Simulation summary

Formula  Symmetry  System  Method  Remark  Maximum zone-center phonon frequency (no LO-TO splitting) [1/cm]  expt.
Sb$_{4}$AlN$_{5}$  No. 160  at the lattice parameters of In$_{4}$AlN$_{5}$  r2SCAN  without LO-TO splitting  701  -
ordered In$_{0.5}$Ga$_{0.5}$P$_{0.25}$As$_{0.75}$  No. 160  +2% equibiaxial strain in (10$\bar{1}$0)  r2SCAN  without LO-TO splitting  316  -
GeSb$_{2}$Te$_{4}$  No. 160  shear strain of +2.25% between the [1$\bar{1}$00] and [0001] directions  LDA  without LO-TO splitting  185  GeSb2Te4 (alloy, R-3m): highest zone-centre phonon 172.5 cm⁻¹ (film, Raman scattering at 633 nm)
AlZnMgCa  No. 216  at p = 4.5 GPa  LDA  without LO-TO splitting  295  -
ZnNbF6  P312  at 15 GPa  r2SCAN  without LO-TO splitting  673  -
ordered BBr$_{0.5}$I$_{2.5}$  No. 6  at p = 8 GPa  PET-OMat-S+D3(BJ) (machine-learned potential)  without LO-TO splitting  769  -
ordered ZrTa$_{0.5}$Nb$_{0.5}$O$_{4}$F  No. 3  -  HSE06  without LO-TO splitting  917  -
Al$_{2}$W  No. 63  at p = 3 GPa  PBEsol  without LO-TO splitting  431  -
ordered HgS$_{0.2}$Te$_{0.8}$  No. 44  -  PET-OMAD-S (machine-learned potential)  without LO-TO splitting  238  -
B11 CuTi  -  (110) plane strained biaxially by +3%, remaining dimensions unchanged  r2SCAN  without LO-TO splitting  286  -
ordered Hg$_{0.25}$Zn$_{0.75}$S$_{0.75}$Te$_{0.25}$  No. 160  uniaxial strain ∥ [1$\bar{1}$00]: +0.8%  PBEsol  without LO-TO splitting  320  -
Ba2RhTaO6  Fm-3m  -  LDA  without LO-TO splitting  823  -
ScCd3AlO6  R3m  at 8 GPa  HSE06  without LO-TO splitting  765  -
K2TlAsCl6  R3  +1.6% biaxial strain in the (11-20) plane  PBEsol  without LO-TO splitting  252  -
BiZnTi  No. 139  shear strain of +3.6% between the [110] and [001] directions  HSE06  without LO-TO splitting  275  -
Be2ZnCdS4  Pc  -  r2SCAN  without LO-TO splitting  562  -
Hf3MoSi2  Cmmm  -  PET-OMAD-S (machine-learned potential)  without LO-TO splitting  336  -
PdGe  P213  at 15 GPa  PET-OMAD-S (machine-learned potential)  without LO-TO splitting  240  -
2H-NbS2  P63/mmc  -  rev-vdW-DF2  without LO-TO splitting  399  NbS2 (3-layer polytype, R3m): highest zone-centre phonon 450 cm⁻¹ (Raman spectroscopy)
Mg$_{3}$BeSTe$_{3}$  No. 160  -  PET-OMat-S (machine-learned potential)  without LO-TO splitting  422  -
B1 InAs  -  uniaxial strain ∥ [110]: -3%  r2SCAN  without LO-TO splitting  126  unstrained InAs (zincblende, F-43m): highest zone-centre phonon 217.4 cm⁻¹ (300 K, polarized micro-Raman)
BiBaO$_{2}$Cl  No. 107  -  PBEsol  without LO-TO splitting  422  -
ZnZr$_{2}$Al$_{2}$  No. 139  -  PBEsol  without LO-TO splitting  310  -
SrBa$_{5}$S$_{2}$Se$_{4}$  No. 12  -  HSE06  without LO-TO splitting  212  -